compound, space group, case, theory, remark, theoretical bandgap [eV], measured
Ir2CoPtAl4, "Cmmm, no. 65", -, GGA-PBEsol, -, 0.00, -
Pt2PdNiSi4, "Pm, no. 6", "(010) in-plane biaxial strain of -1.5%, no out-of-plane cell relaxation", AM05, -, 0.00, -
Mo3NbO8, "P2/m, no. 10", -, GGA-PBE, -, 0.00, -
MgZn5S6, "Cm, no. 8", +3% uniaxial strain parallel to [001], HSE06@PBE, -, 3.21, -
SnAl2, Immm, -0.8% biaxial strain in the (010) plane, GGA-PBE, -, 0.00, -
tetragonal GeO2, -, 5 GPa, PBE0, -, 4.55, "GeO2 (rutile, P42/mnm) at ambient pressure: band gap 4.68 eV (10 K, optical absorption)"
Ba2SrZr3O9, "Cmmm, no. 65", -, GGA-PBE, -, 3.20, -
NbSSe, -, "sheet, on the lattice of MoSSe", GGA-PBEsol, -, 0.00, -
ordered WS1.75Se0.25, "Pm, no. 6", -, rev-vdW-DF2, -, 0.82, -
ordered TiSnS2.5Se1.5, "Pm, no. 6", "-2.4% [100] uniaxial strain, lateral dimensions fixed", rev-vdW-DF2, -, 0.00, -
InGaSe3, R32, -, r²SCAN+SOC, -, 0.00, -
antiperovskite Ti3AlN, -, 3 GPa, PBE0, -, 0.00, -
HfZr2SiO8, "I-4, no. 82", -, PBE0@PBE, "doubtful: the step to a band edge, which was taken from another method's bands, may not hold here", 6.94, -
rock-salt AlN, -, -, LDA (VWN), -, 4.38, "AlN (phase not stated): band gap 6.2 eV (extrapolated to 0 K, Varshni fit)"
Al4C2Ge, "R3m, no. 160", -, revTPSS, -, 0.00, -
ordered Ge2.5Si0.5N4, "Pm, no. 6", -1% uniaxial strain parallel to [010], GGA-PBEsol, -, 2.51, -
Cs4RhAgC4, P-3m1, -, HSE06@PBE, -, 1.64, -
InLiMoO4, "Cm, no. 8", -, GGA-PBE, -, 2.76, -
TaW2MoS8, P3m1, -, r²SCAN, -, 0.00, -
2H-MoSSe, "P63mc, no. 186", 1 GPa, DFT-LDA, -, 0.69, "MoSSe (Janus 1H monolayer, P3m1): optical gap 1.75 eV (monolayer, 77 K, photoluminescence)"
ordered Hf0.5Zr0.25Ti0.25O2, "P-4m2, no. 115", -, PBE0, -, 4.54, -
Pb4S2TeSe, Pm, -, HSE, -, 0.74, -
CrB-type ZrNi, -, (001) plane strained biaxially by -1.6%, r²SCAN, -, 0.00, "unstrained ZrNi (CrB type, Cmcm): band gap 0 eV (a metal, no gap)"
BePbF4, "Pnma, no. 62", 1 GPa, HSE06@PBE, -, 6.60, -
PtNiGe2, Pmn21, "+1% biaxial strain in the (001) plane, other dimensions held", r²SCAN+rVV10, -, 0.00, -
ZnGeS2, "P4mm, no. 99", -, rev-vdW-DF2, -, 0.00, -
Na6ZnSb2, "C2/m, no. 12", -, GGA-PBEsol, -, 0.00, -
ordered AlTe0.25Se0.5S0.25, "P3m1, no. 156", -, HSE06@PBE, -, 1.24, -
GeSi2, "P3m1, no. 156", -, HSE, -, 1.33, -
CuAu-ordered CuInTe2, P-4m2, at 2 GPa, GGA-PBEsol, doubtful: the gap is so narrow that the bands may be crossed or inverted, 0.08, CuInTe2 (I-42d) at ambient pressure: band gap 1.06 eV
Ti2RuAl3, "I-4m2, no. 119", -, GGA-PBEsol, -, 0.00, -
YSc2InN4, "P2/m, no. 10", [100]–[010] shear strain: +1.5%, GGA-PBE, -, 0.77, -